DFT results

SevenNet-l3i5 (machine-learned potential) run on Ag3P in P63/mmc finished: volume = 18 Å³/atom
PBE run on nickel germanide in No. 221 finished: volume = 13 Å³/atom [measured: NiGe (Pnma): volume = 13.40 Å³/atom (diffraction)]
PBEsol run on Co3PdGe4 in No. 6 finished: volume = 13 Å³/atom
PBE run on ordered Sn1.5Ge1.5Pb2 in No. 44 finished: volume = 35 Å³/atom
LDA run on dinickel germanide in No. 194, pressure: 5 GPa finished: volume = 11 Å³/atom
MACE-MPA-0 (machine-learned potential) run on In5As3Sb2 in I-4m2, -0.8% biaxial strain in the (001) plane finished: volume = 32 Å³/atom
rev-vdW-DF2 run on SnPb3O4 in No. 107, (001) biaxial strain, ε = -2.4% finished: volume = 20 Å³/atom
LDA run on NiClI in No. 160, pressure: 2 GPa finished: volume = 21 Å³/atom
PBE+U run on TbFeGe2O7 in C2/m finished: volume = 13 Å³/atom
PBE run on Ti3Nb3Al2C4 in P3m1 finished: volume = 13 Å³/atom
PET-OMat-S (machine-learned potential) run on MnP-type NiSi in Pnma, +1.6% biaxial strain in the (001) plane (remark: doubtful: it relaxed to a cell whose proportions differ from the given one's by over 8%) finished: volume = 12 Å³/atom [measured: unstrained NiSi (Pnma): volume = 12.10 Å³/atom (diffraction)]
PET-MAD-S 1.6 (machine-learned potential) run on ordered Hf0.125Zr0.5Ti0.375Si in No. 6, (001) biaxial strain, ε = -0.75% finished: volume = 16 Å³/atom
PET-OMat-S (machine-learned potential) run on ordered GaP0.5As0.5 in No. 12 finished: volume = 23 Å³/atom
PBEsol run on Ga2AlPAs2 in Pm, +2% biaxial strain in the (001) plane finished: volume = 23 Å³/atom
PBEsol run on LiAgTe in F-43m finished: volume = 23 Å³/atom
LDA run on MnCo2 in No. 164 finished: volume = 10 Å³/atom